Calculated properties

Calculations on Mn6FeZnN2 (P4/mmm) with r²SCAN yield a density of 6.55 g/cm³, an energy above competing phases of 26 meV/atom, a cohesive energy of 3.81 eV/atom and a states at Fermi level of 0.41 per eV per atom.
With r²SCAN, we obtain for Hf2BN (Cmcm) a shear modulus of 148 GPa and a Young's modulus of 368 GPa.
Calculations on ZnRuO4 (Cmmm) with r²SCAN yield a volume of 10.6 Å³/atom.
With HSE06, we obtain for NaGaS2 (I-42d) a calculated band gap of 3.80 eV.
With r²SCAN+U, we obtain for Cu2CoO4 (Fd-3m) a volume of 10.1 Å³/atom.
With r²SCAN, we obtain for Zr3GaO (Cmcm) a volume of 16.9 Å³/atom.
With rev-vdW-DF2, we obtain for GeSe2 (germanium diselenide) (Ibam) a formation energy of -0.17 eV/atom. In experiments on GeSe2 (P21/c), the formation enthalpy is -102 kJ/mol (by combustion calorimetry in fluorine).
Calculations on the (110) face of Fe5Si2B (I4/mcm) with r²SCAN yield a surface energy of 2.19 J/m2.
Calculations on TiCoP (Pnma) with r²SCAN yield a net magnetic moment of 0.00 μB/atom.
With r²SCAN, we obtain for FeSb2 (Pnnm) a bulk modulus of 82 GPa. Experimentally, it has a bulk modulus of 84 GPa (orthorhombic marcasite-type, high-pressure compression experiment).
Calculations on LiSbTeO6 (R3) with HSE06 yield a calculated band gap of 3.21 eV.
With r²SCAN, we obtain for rock-salt cerium monoxide (no spin) a volume of 15.3 Å³/atom.
Calculations on the (102) face of GdCoGa5 (P4/mmm) with r²SCAN yield a surface energy of 1.25 J/m2.
Calculations on the (11-22) surface of HfZr5N6 (P63/mcm) with r²SCAN yield a work function of 3.53 eV.
Calculations on P4Se5 (Pna21) with r²SCAN+D4 yield a density of 3.55 g/cm³ and an energy above competing phases of 9 meV/atom.
With r²SCAN, we obtain for the (112) face of alpha-diplatinum silicide a work function of 5.25 eV. Measurements on Pt2Si (I4/mmm) find a work function of 5.6 eV (approximate mid-value of reported values).
Calculations on the (110) surface of Fe2MnAl (I4/mmm) with r²SCAN yield a work function of 4.26 eV.
With r²SCAN+D4, we obtain for rhombohedral antimony telluride a volume of 33.1 Å³/atom. Experimentally, it has a volume of 31.97 Å³/atom (302 K, diffraction).
Calculations on MgBeTe2 (I-42d) with r²SCAN+U yield a shear modulus of 23 GPa and a Young's modulus of 60 GPa.
Calculations on TaO(PO4) (P212121) (no spin) with r²SCAN+U+rVV10 yield a shear modulus of 60 GPa and a Young's modulus of 137 GPa.
Calculations on Mn6Co5Ga (Pmmm) with r²SCAN yield a net magnetic moment of 1.52 μB/atom.
Calculations on AlSiS (R-3m) with AFQMC on cohesion (against r²SCAN) yield a correction by AFQMC to the cohesive energy of 0.09 eV per atom.
With r²SCAN, we obtain for the (107) surface of Fe3Pt2 (I4/mmm) a work function of 4.58 eV.
Calculations on ordered InSb0.75P0.25 (P-43m) with HSE06 yield a calculated band gap of 0.32 eV.